Computed values

Task: estimate the HSE06 hybrid DFT result for a neutral germanium-site vacancy in Li$_{2}$SnGeS$_{4}$ (space group Cm, no. 8) (32-atom host supercell).
Answer: calculated largest gap near E$_{F}$ 1.386 eV and calculated electronic gap between occupied and empty levels 1.386 eV

Task: estimate the r²SCAN+D3(BJ) result for In2TeSe (space group P-3m1).
Answer: calculated largest gap near E$_{F}$ 0.630 eV and calculated electronic gap between occupied and empty levels 0.630 eV

Task: estimate the HSE06 hybrid DFT result for K$_{2}$Te$_{3}$ (space group Pnma, no. 62).
Answer: calculated largest gap near E$_{F}$ 1.332 eV and calculated electronic gap between occupied and empty levels 1.332 eV

Q: What does HSE06 hybrid DFT give for arsenic-site sulfur (site 1 of 5) in In$_{2}$Al$_{5}$P$_{2}$As$_{5}$ (space group R3m, no. 160) (1 out of 20)?
A: The calculated largest gap near E$_{F}$ is 1.090 eV and the calculated electronic gap between occupied and empty levels is 0.000 eV.

Q: What does HSE06 hybrid DFT give for a neutral oxygen-site vacancy in NaBa$_{3}$SbO$_{6}$ (space group R-3c, no. 167) (44-atom host supercell)?
A: The calculated largest gap near E$_{F}$ is 3.036 eV and the calculated electronic gap between occupied and empty levels is 3.036 eV.

Task: estimate the DFT-LDA result for MoGe$_{5}$N$_{8}$ (space group Pmna, no. 53) (two solute atoms far from each other) (remark: doubtful: the moment doesn't fit the electron count, so bands are partly filled on this k-mesh).
Answer: calculated largest gap near E$_{F}$ 0.358 eV and calculated electronic gap between occupied and empty levels 0.000 eV

Task: estimate the r2SCAN meta-GGA result for Ti substituting for Y in perovskite YGaO3 (space group Pnma) (1 in 8) (remark: doubtful).
Answer: calculated largest gap near E$_{F}$ 3.079 eV

Task: estimate the AK13 result for gallium-site manganese (site 1 of 3) in Ga$_{7}$Te$_{10}$ (space group R32, no. 155) (1 out of 14).
Answer: calculated largest gap near E$_{F}$ 1.290 eV and calculated electronic gap between occupied and empty levels 0.000 eV

Task: estimate the HSE06 hybrid DFT result for AlAs (space group P4$_{2}$/mnm, no. 136).
Answer: calculated largest gap near E$_{F}$ 2.075 eV and calculated electronic gap between occupied and empty levels 2.075 eV
As measured, AlAs (F-43m) has a band gap of 2.16 eV (298 K).

Q: What does WC give for Fe substituting for V in scheelite-type YVO4 (space group I41/a) (1 in 4) (remark: doubtful)?
A: The calculated largest gap near E$_{F}$ is 0.518 eV.
As measured, undoped YVO4 (I41/amd) has a band gap of 3.8 eV.

Task: estimate the DD-PBE0 result for a neutral interstitial fluorine atom in Rb$_{2}$NaRhBr$_{6}$ (space group P-3m1, no. 164) (30-atom host supercell).
Answer: calculated largest gap near E$_{F}$ 2.674 eV, calculated electronic gap between occupied and empty levels 0.871 eV, net spin magnetic moment per cell 1 μB and highest spin magnetic moment among all atomic sites 0.287 μB

Task: estimate the HSE06 hybrid DFT result for Ba substituting for La in LaCoH6 (space group R-3m) (1 in 4).
Answer: calculated largest gap near E$_{F}$ 2.220 eV, calculated electronic gap between occupied and empty levels 0.086 eV, net spin magnetic moment per cell 1 μB and highest spin magnetic moment among all atomic sites 0.286 μB

Task: estimate the DD-r²SCANH result for a neutral selenium-on-tellurium antisite defect (next to 3 Cd and 1 Mg) in MgCd$_{4}$Se$_{2}$Te$_{3}$ (space group Cm, no. 8) (30-atom host supercell).
Answer: calculated largest gap near E$_{F}$ 1.842 eV and calculated electronic gap between occupied and empty levels 1.842 eV

Q: What does r2SCAN meta-GGA give for V substituting for Ti (site 1 of 2) in TiSi3C4 (space group P3m1) (12.5% V)?
A: The calculated largest gap near E$_{F}$ is 0.754 eV and the calculated electronic gap between occupied and empty levels is 0.000 eV.

Q: What does DD-r²SCANH give for GaTaO$_{4}$ (space group Pnc2, no. 30)?
A: The calculated largest gap near E$_{F}$ is 5.887 eV and the calculated electronic gap between occupied and empty levels is 5.887 eV.
Experimentally, GaTaO4 (P2/c) has a band gap of 4.61 eV (powder, diffuse reflectance).

Task: estimate the HSEsol result for a neutral interstitial lithium atom in La$_{2}$ScFeO$_{6}$ (space group P-1, no. 2) (30-atom host supercell) (remark: not the ground state).
Answer: calculated largest gap near E$_{F}$ 1.371 eV, calculated electronic gap between occupied and empty levels 0.226 eV, net spin magnetic moment per cell 14 μB and highest spin magnetic moment among all atomic sites 4.122 μB

Q: What does vdW-DF give for Pd substituting for Si (site 1 of 2) in α-Si3N4 (space group P31c) (1 in 12)?
A: The calculated largest gap near E$_{F}$ is 2.357 eV and the calculated electronic gap between occupied and empty levels is 0.341 eV.
Experimentally, undoped Si3N4 (P31c) has an optical gap of 5.6 eV (powder, diffuse reflectance edge).

Q: What does HSE06 hybrid DFT give for oxygen-site selenium (site 5 of 5) in Zn$_{2}$In$_{2}$O$_{5}$ (space group R3m, no. 160) (1 out of 20)?
A: The calculated largest gap near E$_{F}$ is 1.613 eV and the calculated electronic gap between occupied and empty levels is 1.613 eV.
In experiments on Zn2In2O5 (phase not stated), the band gap is 2.9 eV (3.6e+20 carriers per cm³).

Q: What does HSE06 hybrid DFT give for Ir substituting for Co in AgCoF4 (space group Cmmm) (1 in 4) (remark: not the ground state; doubtful: the run may have ended in a false, metastable or unconverged electronic or spin state)?
A: The calculated largest gap near E$_{F}$ is 0.997 eV and the calculated electronic gap between occupied and empty levels is 0.000 eV.

Task: estimate the MN15 result for a neutral oxygen-site vacancy (next to 2 Ta and 1 Ti) in MgTiTa$_{2}$O$_{8}$ (space group C2, no. 5) (48-atom host supercell) (remark: doubtful).
Answer: calculated largest gap near E$_{F}$ 3.103 eV

Task: estimate the r²SCAN+rVV10 result for tin-site cobalt in ilmenite-type CaSnO$_{3}$ (1 out of 8) (remark: doubtful).
Answer: calculated largest gap near E$_{F}$ 1.389 eV
As measured, undoped CaSnO3 (R-3) has a band gap of 4.4 eV (powder, optical absorption).

Q: What does WC give for CsCdVCl$_{6}$ (space group P312, no. 149) (remark: doubtful)?
A: The calculated largest gap near E$_{F}$ is 1.560 eV.

Task: estimate the HSE06 hybrid DFT result for a neutral cadmium-site vacancy in BeCdSSe (space group P3m1, no. 156) (36-atom host supercell) (remark: doubtful: the k-mesh, or the interpolation on it, may be too coarse).
Answer: calculated largest gap near E$_{F}$ 1.961 eV

Task: estimate the BEEF-vdW result for NiCN2 (space group Cmcm).
Answer: calculated largest gap near E$_{F}$ 0.548 eV and calculated electronic gap between occupied and empty levels 0.548 eV